La2YScO6 (P3m1) by SevenNet-l3i5 (machine-learned potential) → average volume per atom 14.8 Å^3/atom
HfMoO5 (C2), P = 2 GPa by PBE → average volume per atom 12.4 Å^3/atom
BaSrTi2O6 (Fm-3m), at 5 GPa by rigid-ion Morse (force field) → average volume per atom 12.1 Å^3/atom
Ba2TiNbO6 (P4/mmm), +2% (001) biaxial strain by PBE → average volume per atom 13.9 Å^3/atom
V2O2Te (I41md), at 15 GPa by MACE-MPA-0 (machine-learned potential) → average volume per atom 14.4 Å^3/atom
PbTi2SnO6 (P4mm), +0.75% biaxial strain in the (110) plane by PBEsol → average volume per atom 13.1 Å^3/atom
hexagonal Li3Sb (P63/mmc) by r2SCAN → average volume per atom 19.9 Å^3/atom; vs measured: volume = 19.88 Å³/atom (diffraction)
MnFePd3Co3 (P2/m), +4.5% (010) biaxial strain by PBEsol → average volume per atom 12.9 Å^3/atom
La2Ni17B3 (R-3m) by PBE → average volume per atom 12.3 Å^3/atom
Pd3Bi2O2 (R-3m) by PBEsol → average volume per atom 18.7 Å^3/atom
VCo2PtSi2 (P21/m) by PBE → average volume per atom 12.3 Å^3/atom
In3PAsSb (P3m1) by PET-OMat-S (machine-learned potential) → average volume per atom 30.8 Å^3/atom
SnSi5 (I-4m2) by PBE → average volume per atom 22.7 Å^3/atom
6H-ZnSe (P63mc), uniaxial [1-100] strain of -1.5% by PET-MAD-S 1.6 (machine-learned potential) → average volume per atom 22.6 Å^3/atom; vs measured: unstrained ZnSe (F-43m): volume = 22.76 Å³/atom (diffraction)
IrCo (R-3m) by LDA → average volume per atom 12.1 Å^3/atom
Si2SeCTe5 (P3m1), P = 2 GPa by LDA → average volume per atom 22.8 Å^3/atom